Formula  Space group  Case  Method  Remark  Result  experimental value
cubic YScZnIn  F-43m  -  DFT (r2SCAN)  -  electronic MFP λe (T = 300 K) 5.514 nm  -
rhombohedral Sc2CuAl3  R-3m  -  hybrid DFT (HSE06)  -  density of states N(E) averaged over approximately EF ± 0.2 eV 0.531 states/eV per atom  -
trigonal LiAlS2  P3m1  -  r2SCAN+D4  -  calculated minimum direct band gap 3.873 eV  -
orthorhombic Al2Sn2Se3S  Fmm2  uniaxial strain ∥ [010]: -3%  DFT (r2SCAN)  without LO-TO splitting  highest phonon wavenumber at q = 0 (without LO–TO splitting) 448 cm^-1  -
rhombohedral SnGe5Pb2  R3m  -  MS-PBEl  doubtful: it includes the strain energy of another functional's geometry  formation energy from the elements 0.20 eV/atom  -
tetragonal FeIr3  P4/mmm  under biaxial strain of +1.2% in the (110) plane  TM  -  cell volume per atom 13.7 Å³ per atom  -
monoclinic CuAgGeS2Te  Cm  (010)-plane biaxial strain: +3%, cell clamped out of plane  DFT (PBEsol)  -  lowest optical phonon frequency at Γ (imaginary shown as negative) 44.25 cm^-1  -
tetragonal In5P4Sb  I-4m2  under biaxial strain of -1% in the (001) plane  HSE12  -  calculated Eg 0.96 eV  -
stannite Cu2HgSnS4  -  uniaxial strain ∥ [100]: -0.8%  DFT (r2SCAN)  -  calculated Eg 0.00 eV  unstrained Cu2HgSnS4 (I-42m): band gap 0.9 eV (powder, diffuse reflectance)
tetragonal VTa5Pt2  P-4m2  -  MACE-MPA-0 (machine-learned potential)  -  elastic stiffness coefficient c44 94.78 GPa; ν (Hill average) 0.330; vL (polycrystal) 5.038 km s⁻¹; S-wave velocity of the polycrystalline material 2.539 km s⁻¹; Debye temperature from elastic constants 331.2 K  -
trigonal InGa2Al3P6  P3m1  -  hybrid DFT (HSE06)  -  calculated Eg 1.98 eV  -
tetragonal Hf2Ti2GeSi  P4mm  -  hybrid DFT (HSE06)  -  elastic stiffness coefficient c33 309.6 GPa; elastic stiffness coefficient c44 96.49 GPa; ν (Hill average) 0.268  -